Calculated properties

* bismuth sulphide (Bi₂S₃), ultrathin sheet: PBEsol ionization potential 5.91 eV
* CoFe₇ [#65]: MACE-MPA-0 (machine-learned potential) V/N 11.8 Å^3/atom
* AgNO3 [R-3c]: PBEsol V/N 9.1 Å^3/atom; vs expt.: AgNO3 (Pbca): volume = 12.97 Å³/atom (diffraction)
* C15 yttrium dialuminide, biaxially strained by -0.5% in the (001) plane: PET-MAD-S 1.6 (machine-learned potential) V/N 20.1 Å^3/atom
* Al₄NiRh₂Mn [#65]: RPBE total magnetic moment per atom 0.13 Bohr magnetons per atom
* Al₂Ga₂ScN₅ [#160], at 2.5 GPa: PBEsol hole conductivity effective mass (directional harmonic mean) 0.689 mₑ
* Al₂Ga₆NP₇ [#6], biaxially strained by -1.6% in the (100) plane: HSE06@PBE calculated E_gap 1.43 eV
* hcp copper, at 3 GPa: PBE electronic DOS in a window of about ±0.2 eV centered on the Fermi energy 0.330 states/eV per atom
* NbTaN₂ [#8]: MACE-MPA-0 (machine-learned potential) V/N 10.9 Å^3/atom
* Ruddlesden-Popper distrontium titanate [#139], at 10 GPa: rigid-ion Morse (force field) V/N 12.9 Å^3/atom; vs expt.: Sr2TiO4 (I4/mmm) at ambient pressure: volume = 13.58 Å³/atom (diffraction)
* ScGaN2 [R-3m], -0.5% biaxial strain in the (0001) plane: LAK calculated E_gap 2.13 eV
* TiZr₃Se₈ [#25]: HSE03 calculated E_gap 0.85 eV
* SnSiS₄ [#156]: PBE (remark: doubtful: it includes the strain energy of another functional's geometry) enthalpy of formation -0.33 eV atom⁻¹
* cubic gallium mononitride: HSE06 calculated E_gap 2.79 eV; vs expt.: band gap = 3.3 eV (zincblende, 0 K, direct)
* GaCuSSe [#25]: PET-MAD-S 1.6 (machine-learned potential) G_Hill 32.02 GPa, Young's modulus (Voigt–Reuss–Hill average) 83.69 GPa, Voigt-Reuss-Hill Poisson ratio ν_VRH 0.307, isotropic aggregate V_P 4.780 km/s, v_t (polycrystal) 2.523 km/s, Debye temperature from elastic constants 308.6 K
* 2H-molybdenum(IV) telluride, biaxially strained by +0.75% in the (0001) plane: GLLB-SC hole conductivity effective mass (directional harmonic mean) 1.428 mₑ
* NaTlGeF6 [F-43m]: PBEsol (remark: without LO-TO splitting) highest phonon wavenumber at q = 0 (without LO–TO splitting) 590 cm^-1
* GeAl₂Te₄ [#166]: LDA (remark: without LO-TO splitting) highest phonon wavenumber at q = 0 (without LO–TO splitting) 286 cm^-1
* Si₂CO₂ [#119]: PBE+D3(BJ) (remark: doubtful) hole conductivity effective mass (directional harmonic mean) 1.006 mₑ, G_Hill 58.83 GPa, Young's modulus (Voigt–Reuss–Hill average) 139.5 GPa, elastic modulus C44 23.65 GPa, Voigt-Reuss-Hill Poisson ratio ν_VRH 0.186
* Ba2FeTaO6 [P4/mmm], -1% biaxial strain in the (001) plane: PET-OMat-S (machine-learned potential) (remark: not the ground state) E(ε) − E(0) 2.705 meV atom⁻¹, ⟨σ_∥⟩ (tension positive) -3.182 GPa
* CoNiB₂ [#11]: PET-OMat-S (machine-learned potential) G_Hill 118.9 GPa, Young's modulus (Voigt–Reuss–Hill average) 312.0 GPa, Voigt-Reuss-Hill Poisson ratio ν_VRH 0.312, isotropic aggregate V_P 7.705 km/s, v_t (polycrystal) 4.027 km/s, Debye temperature from elastic constants 673.8 K
* α-cristobalite silicon(IV) oxide: PW91 (remark: doubtful: it includes the strain energy of another functional's geometry) enthalpy of formation -2.74 eV atom⁻¹; vs expt.: formation enthalpy = -907.8 kJ/mol (alpha cristobalite, 298 K)
* Zn₃CdO₄ [#156]: PBE V/N 13.4 Å^3/atom
* Ag₅In₃O₄ [#8]: HSE06 (remark: doubtful: the step to a band edge, which was taken from another method's bands, may not hold here) calculated E_gap 0.45 eV
* AgLa [#221], same cell size and shape as LaHg: PBE B_0 37 GPa; vs expt.: unstrained AgLa (Pm-3m): bulk modulus = 48.9 GPa (270 K, from measured elastic constants)
* Sn₂Fe₆Ti₃C [#164]: PBEsol enthalpy of formation -0.03 eV atom⁻¹
* CaRuO3 [I4/mcm]: PBEsol electronic DOS in a window of about ±0.2 eV centered on the Fermi energy 0.619 states/eV per atom, spin polarization near E_F -28.73 %, maximum spin magnetic moment on a single atom 0.891 Bohr magnetons
* ZrTi₂CN₂ [#156], uniaxial [11̄00] strain of -2%: PET-OMat-S (machine-learned potential) V/N 10.6 Å^3/atom
* rhombohedral moly disulfide: rev-vdW-DF2 hole conductivity effective mass (directional harmonic mean) 0.759 mₑ; vs expt.: MoS2 (2H, P63/mmc): hole mass = 0.8 m_e (in the basal plane, 20 K, ARPES)
* MoWS₂Se₂ [#187], biaxially strained by -0.5% in the (0001) plane: PBE+D3(BJ) V/N 18.4 Å^3/atom
* Ge13C3 [Cm]: PBEsol electronic DOS in a window of about ±0.4 eV centered on the Fermi energy 0.139 states/eV per atom
* GaBN2 [Pmm2], at 4.5 GPa: rev-vdW-DF2 V/N 10.4 Å^3/atom